First-principles data

HSE06 run on ZnMg2As2 [P3m1, no. 156], -1.5% biaxial strain in the (0001) plane finished: calculated minimum direct band gap = 1.689 eV
optB88-vdW run on Cu2BaGeS4 [P3121, no. 152], +1.6% biaxial strain in the (0001) plane finished: calculated minimum direct band gap = 1.196 eV; vs observed: unstrained Cu2BaGeS4 (P3121): band gap 2.47 eV (powder)
SG4 run on K3SeO4H [P-43m, no. 215] finished: calculated minimum direct band gap = 3.181 eV
B1WC run on Hf3Sn2S5Se5 [P3m1] finished: calculated minimum direct band gap = 2.114 eV
PBEsol run on Mg4SeTe3 [R3m, no. 160], -1.6% biaxial strain in the (0001) plane finished: calculated minimum direct band gap = 1.839 eV
HSE06 run on NbAlO4 [I-4m2, no. 119], +2% biaxial strain in the (001) plane, other dimensions held finished: calculated minimum direct band gap = 3.266 eV
HSE06 run on In2Ga3P3As2 [R3m], +1.5% biaxial strain in the (11-20) plane finished: calculated minimum direct band gap = 0.688 eV, ΔE vs. the undeformed cell = 5.066 meV atom⁻¹, mean biaxial stress (tension positive) = 2.262 GPa
HSE06 run on TiSiC2 [P-4m2, no. 115], at 1.5 GPa finished: calculated minimum direct band gap = 1.542 eV
RS-DDH run on Zn2Mg3O5 [Immm, no. 71] finished: calculated minimum direct band gap = 5.685 eV
LDA run on BiInLi2Cl6 [R-3, no. 148] finished: calculated minimum direct band gap = 2.757 eV
evGW0@r²SCAN run on LaSeO3F [P-1, no. 2], -3% uniaxial strain along [001] finished: calculated minimum direct band gap = 7.970 eV
r2SCAN run on NaBaLaCl6 [P3], on the lattice of NaBaLaBr6 finished: calculated minimum direct band gap = 3.914 eV
DD-RSH-CAM run on GaCl2I [C2/m] finished: calculated minimum direct band gap = 6.042 eV
SCAN0 run on AlGaPSb [Pmm2, no. 25], +2% biaxial strain in the (010) plane finished: calculated minimum direct band gap = 1.528 eV
r2SCAN run on wurtzite BeO [P63mc, no. 186], +1.8% shear strain between [11-20] and [0001] finished: calculated minimum direct band gap = 8.485 eV; vs observed: unstrained BeO (wurtzite, P63mc): band gap 10.59 eV
HLE17 run on Hf2PbSrO6 [Imm2, no. 44], -2% uniaxial strain along [001] finished: calculated minimum direct band gap = 4.409 eV
HSE06 run on TiZnO3 [Cmc21, no. 36], +1.5% uniaxial strain along [010] finished: calculated minimum direct band gap = 4.022 eV; vs observed: unstrained TiZnO3 (R-3): band gap 3.06 eV
HSE06 run on TlLaTe2 [R3m], on the lattice of KLaTe2 finished: calculated minimum direct band gap = 2.532 eV
LC-ωPBE run on CsRbSr2P2 [P4mm], on the lattice of CsRbSr2As2 finished: calculated minimum direct band gap = 6.338 eV
HSE06 run on Hf2GeN4 [I-42d], -1.2% uniaxial strain along [001] finished: calculated minimum direct band gap = 2.695 eV, ΔE vs. the undeformed cell = 1.564 meV atom⁻¹, longitudinal stress in uniaxial tension (+) or compression (−) = -3.334 GPa
DD-r²SCANH run on Na3Fr2Cl5 [C2/m, no. 12] finished: calculated minimum direct band gap = 7.844 eV
HSE06 run on GeSi2 [P-3m1, no. 164], +1% biaxial strain in the (0001) plane, other dimensions held finished: calculated minimum direct band gap = 1.719 eV
HSE06 run on HgMgS2 [R3m, no. 160], at 4 GPa finished: calculated minimum direct band gap = 1.803 eV
r2SCAN run on ZnTe [R3m, no. 160] finished: calculated minimum direct band gap = 1.801 eV; vs observed: ZnTe (sphalerite, F-43m): band gap 2.2 eV